DFT results

With r2SCAN, we obtain for a V_O–NH complex near the a-SiO2/a-InGaZnO4 interface (model 2) (1.3 Å into the amorphous InGaZnO4 from interface 2) (remark: one site in one model; a lower structure may be missing; includes a wider rearrangement of the stack; its depth differs with its charge; not checked against measurements) a BE relative to a free NH radical (positive = bound), charge state +2 initial and final of 1.63 eV.

Calculations on the reaction CH3CH(CH3)CH(CH3)CH3* → CH3CH(CH3)C(CH3)CH3* + H* on Ru/Si-terminated CsCl-type RuSi(110) with harmonic transition-state theory on RPBE//rev-vdW-DF2 (remark: the barrier may be too low, as DFT didn't follow the whole path) yield a base-10 logarithm of the per-site reverse rate constant in s⁻¹ at 300 °C and unit coverages of 6.5 and a base-10 logarithm of the reactive sticking coefficient at 300 °C of -23.2.

With PBEsol, we obtain for B1-phase Al0.75Sc0.25N with B occupying 8.33% of cation sites (stress-free, one quasi-random Al32Sc12B4N48 cell) (remark: the same calculation in r2SCAN+rVV10 missed its lab check) an energy difference from the wurtzite phase, E − E_wurtzite of 105.3 meV per formula unit.

With transition-state theory on rev-vdW-DF2//r²SCAN+rVV10, we obtain for (cyclopentadienyl)tris(dimethylamido)hafnium adsorbed on a full inhibitor layer of 1-hexyne (bound by BuCCH → C6H9* + ½ H2; 6.1 per nm²), less one molecule per cell, on bare Cu(111) (1.48 nm² cell, gas at 10 Pa) (remark: not checked against measurements; with estimated vibrations) a log10(equilibrium coverage) of the molecularly adsorbed species at 250 °C, as a fraction of sites and with reactions neglected of -10.3.

With scalar-relativistic LDA, we obtain for an isolated pair of neutral Cl and Ru atoms (lowest electronic state found, relative to the separate atoms) (remark: not checked against measurements) a V(r = 0.25 Å) of 8026.6 eV, a V(r = 0.3 Å) of 5305.2 eV, a V(r = 0.35 Å) of 3689.4 eV, a V(r = 0.4 Å) of 2573.5 eV, a V(r = 0.45 Å) of 1836.2 eV and a V(r = 0.5 Å) of 1347.9 eV.

With PBEsol on r²SCAN+rVV10 geometries, we obtain for a rutile TiO2/ZrO2 (001) superlattice (7 and 1 cation planes in turn, stress-free, space group Pmna, the ideal rutile cell's axes a ≤ b) (remark: not checked against measurements) an average Born effective charge of Ti along the a axis of 6.01 e, a mean Ti BEC along b of 6.01 e, a mean Z*cc(Ti) of 7.26 e, an average Born effective charge of Zr along the a axis of 5.92 e, a mean Zr BEC along b of 5.92 e and a mean Z*cc(Zr) of 7.67 e.

Calculations on the gas-phase reaction Ta(OMe)5 + NH3 → Ta(NH2)(OMe)4 + MeOH with CCSD(T)//PBE0-D3(BJ) (remark: not checked against measurements) yield an enthalpy change of the reaction at 298 K of 48.6 kJ mol⁻¹.

Calculations on gaseous HfCl3(NSi2H6) (name: trichloro(disilylamido)hafnium) with binary-encounter-Bethe (BEB) theory on Hartree-Fock orbitals with an ωB97M-V threshold (remark: not checked against measurements; Hartree-Fock's electronic state may differ from DFT's) yield a total electron-impact ionization cross section at 100 eV of 20.8 Å², a total electron-impact ionization cross section at 200 eV of 16.1 Å², a total electron-impact ionization cross section at 500 eV of 9.29 Å² and a total electron-impact ionization cross section at 1000 eV of 5.58 Å².

With rev-vdW-DF2//r²SCAN+rVV10, we obtain for TiF4 adsorbed on hydroxylated α-Al2O3(0001), with 15.3 bridging OH per nm² (coverage 0.73 per nm², intact) (remark: not checked against measurements) an E_ads (negative for stable adsorption) of -1.01 eV.

With r2SCAN, we obtain for an O vacancy near the interface of SiO2 on the polar faces of 4H-SiC (3.1 Å into the amorphous SiO2 from interface 1, the Si face, (0001), of 4H-SiC against SiO2, total charge 0, reaction: Si-Si + H2O → Si-OH + H-Si) (remark: one path at one site in one model; a route with other bond changes is lower; more than one step, with one saddle converged; only H's modes are counted; not checked against measurements) a forward-barrier shift from zero-point motion with hydrogen of -0.149 eV, a zero-point energy correction to the forward activation energy, with deuterium of -0.106 eV, a ΔE_ZPE,rev (H) of -0.088 eV, a zero-point vibrational energy correction to the reverse activation barrier, deuterium isotope of -0.062 eV, a zero-point energy contribution to ΔE of reaction, with hydrogen of -0.061 eV and a ZPE correction to the reaction energy (D) of -0.043 eV.

Calculations on the gas-phase reaction TeMe2 + H2O → TeMe(OH) + CH4 with PBE0-D3(BJ) (remark: not checked against measurements; the barrier from the reactants' complex may be much higher) yield an enthalpy of activation at 298 K (one step, relative to separated reactants) of 240.9 kJ mol⁻¹ and a single-step activation entropy from isolated reactants at T = 298 K, p = 1 bar of -146 J/(mol K).

Calculations on a silicon-on-carbon antisite in 4H-SiC in P6_3mc, #186 (in its lowest form at each charge) with HSE06 (remark: not checked against measurements) yield a change in defect formation energy at -1.5% volumetric strain under hydrostatic deformation, charge state 0 of 341 meV, a change in defect formation energy at +1.5% volumetric strain under hydrostatic deformation, charge state 0 of -333 meV, a strain-induced shift in formation energy under -2% in-plane biaxial strain on (001), charge state q = 0 of 823 meV, a strain-induced shift in formation energy under +2% in-plane biaxial strain on (001), charge state q = 0 of -782 meV, a formation energy at -1% strain under [100] uniaxial stress relative to the unstrained crystal, charge state 0, energetically most favourable orientation of 159 meV and a formation energy at +1% strain under [100] uniaxial stress relative to the unstrained crystal, charge state 0, energetically most favourable orientation of -159 meV.

Calculations on an aluminum–magnesium defect pair (Al_Si–Mg_Si) in quartz (SiO2) in P3_221, #154 (charge -1, C1 symmetry, atom: the defect's Al, with 4 O as neighbours) with r2SCAN yield a maximum eigenvalue of the atom's 3×3 on-site Hessian block (all other atoms frozen) of 42.8 eV/Å², an intermediate principal value of the onsite force-constant tensor Φii (all other atoms clamped) of 29.4 eV/Å² and a minimum principal value of the onsite force-constant tensor Φii (all other atoms clamped) of 17.5 eV/Å².

With LAK ΔSCF on r²SCAN geometries, we obtain for an In atom (with a share of the trapped electrons; neighbours O at 2.10, 2.14, 2.16 and 2.47 Å; nearest metal Ga at 2.65 Å; 2.58 Å from the defect) at interstitial H (charge -1; as a hydroxyl; nearest metals Zn at 2.3 Å, In at 2.5 Å, Zn at 2.5 Å, In at 2.6 Å and Ga at 2.7 Å) in In-Ga-Zn oxide (amorphous, 2:1:2 metal atomic ratio) (remark: not checked against measurements; a learned potential made the glass; it may ionize in a larger cell; metals trap two of the electrons, and in HSE06 such forms are almost never as stable as charge +1; includes a lasting rearrangement of the glass; without the cell's charged background, about 0.2 eV higher per unit of positive charge) an In 3d core-level shift (CLS) from the mean In binding energy in the pristine film of -0.94 eV.

With r²SCAN-D4//ωB97X-D3(BJ), we obtain for the gas-phase oxidative addition IrCl(CO)3 + H2 → IrH2Cl(CO)3 (remark: the same calculation in ωB97M-V missed its lab check on transition metals' reaction enthalpies) a ΔH of reaction at 298 K of -22.9 kJ mol⁻¹.

Calculations on an In atom (bonded to 5 O; 2.88 Å from the defect) at interstitial H (charge -1; as a hydroxyl; nearest metals In at 2.6 Å, In at 2.6 Å, In at 2.8 Å, In at 2.9 Å and In at 3.0 Å) in a-In2O3 with HSE06 on r²SCAN geometries (remark: such values missed their lab check, which had only other elements; a learned potential made the glass; it may ionize in a larger cell; metals trap two of the electrons, and in HSE06 such forms are almost never as stable as charge +1; includes a lasting rearrangement of the glass) yield a nuclear quadrupole interaction constant C_Q(¹¹⁵In) of -364 MHz.

With binary-encounter-Bethe (BEB) theory on Hartree-Fock orbitals with an ωB97M-V threshold, we obtain for gaseous PdCp(NH2) (name: amido(cyclopentadienyl)palladium) (remark: not checked against measurements; Hartree-Fock's electronic state may differ from DFT's) a total electron-impact ionization cross section at 50 eV of 17.4 Å², a total electron-impact ionization cross section at 70 eV of 18.6 Å², a total electron-impact ionization cross section at 100 eV of 18.3 Å², a total electron-impact ionization cross section at 200 eV of 14.9 Å², a total electron-impact ionization cross section at 500 eV of 8.92 Å² and a total electron-impact ionization cross section at 1000 eV of 5.46 Å².

With RPBE, we obtain for the fcc Rh(111) / 3.6 F atoms per nm² / fcc Rh(111) junction (listed from the bottom up, close-packed rows parallel, the two leads aligned) (remark: the same calculation in r2SCAN missed its lab check; an idealized interface) a smallest work of separation among the possible fracture planes of 2.10 J/m^2.

With PBE0-D3(BJ)//ωB97X-D3(BJ), we obtain for the reactant complex of the gas-phase oxidative addition Rh(Me-amd)(CO) + HCl → RhH(Me-amd)Cl(CO) (singlet; Me-amd: N,N'-dimethylacetamidinate) (remark: not checked against measurements) an enthalpy minus the summed enthalpies of the isolated reactants, all at 298 K of -67.7 kJ mol⁻¹.

With HSE06-D3(BJ)//r²SCAN+rVV10, we obtain for the reaction Cl* + H* → HCl(g) (recombinative desorption; both atoms leave one Si atom) with both atoms from the first of two neighbouring top atoms that aren't dimerised (SiH-Cl and SiH-H) on otherwise H-covered Si(001)-(2×1) with an in-plane strain of −3.0% (2.22 nm² cell) (remark: not checked against measurements) a reaction energy including product desorption of 2.34 eV, a surface reaction energy excluding product desorption of 2.03 eV and a desorption energy of the volatile product of 0.31 eV.

Calculations on the aqueous [RuOF4(H2O)] complex (octahedral, triplet) with B3LYP-D4/C-PCM with no outer waters yield an O–H bond length for the most positively charged H of 0.974 Å, a zero-point energy of 96.5 kJ mol⁻¹ and a number of atoms coordinated to Ru of 6.

Calculations on hafnium-site cobalt in monoclinic HfO2 (net spin 4 μB at charge -1 and 3 μB at charge -2) with DD-r²SCAN (remark: the host also self-traps holes; such values missed their lab check) yield an emission linewidth at 0 K for hole capture by the -2 charge state of 0.52 eV.

With HSE06 on r²SCAN+rVV10 geometries, we obtain for Cd-substituted wurtzite ZnO (16.7% cation-site substitution) (stress-free, one quasi-random Zn40Cd8O48 cell, lowest unconstrained path found for polarization reversal in 48 formula units) a theoretical Eg (at the transition state) of 2.20 eV.

With CCSD(T)//PBE0-D3(BJ), we obtain for the gas-phase reaction Bi(iPr)3 → BiH(iPr)2 + propene (remark: not checked against measurements) an enthalpy change of the reaction at 298 K of 93.4 kJ mol⁻¹.

With r2SCAN, we obtain for an isolated 0.73 nm thick (111) slab of cubic Mo in Im-3m, #229 (8 atomic layers, with 5.8 N atoms/nm² adsorbed in an ordered layer on the top face) an electronic density of states D(EF) per atom of the conducting material of 0.557 states/(eV atom).

Calculations on D022 HfGa3 with r²SCAN + SOC (remark: not checked against measurements) yield a (ρ₀λ)_a, constant mean free path of 14.6 ×10⁻¹⁶ Ω m², a resistivity–mean free path product for transport along c, constant-λ approximation of 16.3 ×10⁻¹⁶ Ω m² and a direction-averaged ρ₀λ product (constant mean free path approximation) of 15.1 ×10⁻¹⁶ Ω m².

With r2SCAN, we obtain for one additional O atom incorporated in an amorphous Ti37Al27C36 matrix (in one cell, at the most stable site, with nearby atoms Al 1.78, Al 1.79, Ti 1.99 Å away, without zero-point energy) (remark: not checked against measurements; a learned potential made the glass) a dissolution energy per atom from gaseous triplet O2 at the most stable site of -4.52 eV.

Calculations on gaseous BH (name: boron monohydride) with ωB97M-V//ωB97X-D3(BJ) yield a cation relaxation energy (E_relaxed − E_neutral geometry) of -0.01 eV.

Calculations on a zero-bias MIM junction of FE Hf0.5Zr0.5O2(001) (Pca2_1) with Mo(110) on both sides (8 cation planes thick, ordered alloy, at +1% biaxial strain, bcc Mo strained to fit the film, abrupt single-domain model, polarization counted from cubic fluorite) with PBEsol on r²SCAN+rVV10 geometries (remark: not checked against measurements) yield an internal electric field along the film normal (positive along the polarization) of -2.0 MV/cm.

Calculations on the asymmetric 77° (-7 1 5)/(0 1 -2) GB in C54-phase TiSi2 (with a the shortest axis and c the longest) with r²SCAN + Landauer transport (remark: this method missed its lab check on pure metals' clean boundaries; a form of nearly equal energy has another resistance) yield a specific resistance of 2.36 fΩ m², an average electron reflection coefficient, incident from the (-7 1 5) grain of 61.5 %, an average electron reflection coefficient, incident from the (0 1 -2) grain of 57.3 % and a specific Landauer conductance (per unit area) of 0.2514 ×10¹⁵ S/m².

With PBEsol, we obtain for Be-alloyed rock-salt MgO containing 2 Be in place of Mg per 16 formula units (one quasi-random cell, (111) film at +1% biaxial strain, space group P1, pseudocubic axes a ≤ b ≤ c, single domain at 0 K and fixed strain) (remark: the same calculation in r2SCAN+rVV10 missed its lab check; r2SCAN+rVV10 misses the rise in permittivity seen in real (Be,Mg)O films) an orientationally averaged static dielectric constant of 10.6, an out-of-plane static dielectric constant of 10.4, a static relative permittivity along the a axis of 10.3, a total (electronic + ionic) dielectric constant along b of 10.4 and a static permittivity εc of 11.2.

Calculations on orthorhombic BaNi2P4 (axes a < b < c) with r2SCAN yield a unit cell dimension a of 5.806 Å, a b of 6.396 Å and a cell length c of 6.616 Å. Measurements on BaNi2P4 (Immm) find a = 6.62, b = 6.47, c = 5.785 Å (quoted from the structure determination of Keimes et al., on the paper's own axes).